Simulation summary

At the r²SCAN+rVV10 level, trigonal Pt3CTe (P-3) shows a volume of 19.0 Å³ per atom. At the r2SCAN level, orthorhombic Ta2CoB2 (Immm) shows a net magnetic moment of 0.00 μB per atom. According to r2SCAN, monoclinic YNiRuIrPdZn (Cm) has a formation energy of -0.47 eV per atom. According to r²SCAN+rVV10, YC3N5 (P2/m) has a formation energy of -0.52 eV per atom. According to HSE06, BiGaO3 (Cm) has a theoretical band gap of 3.34 eV. According to r2SCAN, cubic TaFe2 (Fd-3m) has a bulk modulus of 199 GPa. Experiment gives HoCr2Si2 (I4/mmm) a volume of 16.07 Å³/atom (diffraction). At the r2SCAN level, tetragonal HoCr2Si2 (I4/mmm) shows a volume of 16.7 Å³ per atom. According to HSE06, on r²SCAN+rVV10's cells, tetragonal CsMoO3F (P-42_1m) has a HSE06 gap's change for 1% of stretch in the plane of 153 meV. At the r²SCAN+rVV10 level, LiYTeSe (R3m) shows a shear modulus of 24 GPa and a Young's modulus of 59 GPa. According to r2SCAN, tetragonal MnRu2Ga2Ge (P4mm) has a net magnetic moment of 0.00 μB per atom. According to HSE06+D3, tetragonal (CH4ON2)2(As4O6) (P4_2/nmc) has a net magnetic moment of 0.00 μB per atom. According to r²SCAN+rVV10, cubic Na2VCoH6 (Fm-3m) has a volume of 8.7 Å³ per atom.